Computed values

Compound; Symmetry; Case; lab value; Functional; Remark; net magnetic moment μ [μB/atom]
FeBr2; P4_2/mnm, tetragonal; -; FeBr2 (P-3m1): saturation moment per atom 1.416 μB (in a saturating field, 4.2 K, magnetization above the metamagnetic transition at 3.15 T); PBE+U; not the ground state; 1.3
FeCoB; Ima2, orthorhombic; -; -; GGA-PBE; -; 1.0
VMoSSeTe2; P3m1, trigonal; -; -; LDA; -; 0.1
LuGdIn2; Fm-3m, cubic; -; -; GGA-PBE; -; 1.8
NiWO4; Cmmm, orthorhombic; ferromagnetically ordered; -; r²SCAN; -; 0.3
CoCu; R-3m, rhombohedral; -; -; GGA-PBE; -; 0.8
PbO-type FeTe; -; -; -; rev-vdW-DF2; -; 1.0
MoV3Se8; C2/m; -; -; r²SCAN; -; 0.4
Fe2PdNi; P4/mmm; +3% biaxial strain in the (001) plane, other dimensions held; -; GGA-PBEsol; -; 1.7
L12 Fe3Ga; -; -; -; GGA-PBE; -; 1.7
MnF2; -; sheet; -; r²SCAN; -; 1.7
ScMn2AlAs; I4mm, tetragonal; -; -; r²SCAN; -; 1.0
Ba3FeN3; P6_3/m, hexagonal; (0001) in-plane biaxial strain of -4.5%, no out-of-plane cell relaxation; -; GGA-PBEsol; -; 0.0
TiCo; P4/nmm, tetragonal; -; -; GGA-PBEsol; -; 0.5
RuPtNi6; Pmm2, orthorhombic; -; -; r²SCAN; -; 0.8
MnSnSe3; R3, rhombohedral; ferromagnetically ordered; -; GGA-PBE; -; 0.7